Calculated properties

formula; space group; system; theory; calculated bandgap energy [eV]; expt.
NaAsF₆(001) surface; Fm3̄m, cubic; thickness t = 4.0 Å; HSE06 hybrid DFT; 7.85; -
Ta₂O₅(010) surface; Cmmm, orthorhombic; thickness t = 6.5 Å; DFT (PBE); 2.06; Ta2O5 (phase not stated): band gap 4.0 eV (n-type)
ordered GaAs₀.₈Sb₀.₂(100) surface; Imm2, orthorhombic; thickness t = 8.1 Å; DFT (PBE); 0.93; -
TaIrSi2; Pmn21; -; DFT (PBEsol); 0.00; -
ordered ZrGe₀.₅Si₁.₅N₄; Pm, monoclinic; -; HSE06@PBE; 3.46; -
ordered CdTe₀.₅Se₀.₅; P4̄m2, tetragonal; -; PBE+U+D3(BJ); 0.49; -
ordered InP₀.₈As₀.₂(100) surface; I4̄m2, tetragonal; thickness t = 8.5 Å; revPBE+D3(BJ); 1.13; -
MoWC; R3m, rhombohedral; -; PW91; 0.00; -
FeCl₂; R3̄m, rhombohedral; -; DFT-LDA; 0.00; -
α-SnSe; Pnma, orthorhombic; two-dimensional structure, 2-layer slab; HSEsol; 1.21; SnSe (alpha phase, Pnma): band gap 1.4 eV (few layers, film, 6 layers, 4.2 K, scanning tunneling spectroscopy)
MoSeTe; -; sheet; HSE06 hybrid DFT; 1.72; -
Mg₂SrCO(112̄0) surface; P3m1, trigonal; thickness t = 7.5 Å; DFT-LDA; 0.00; -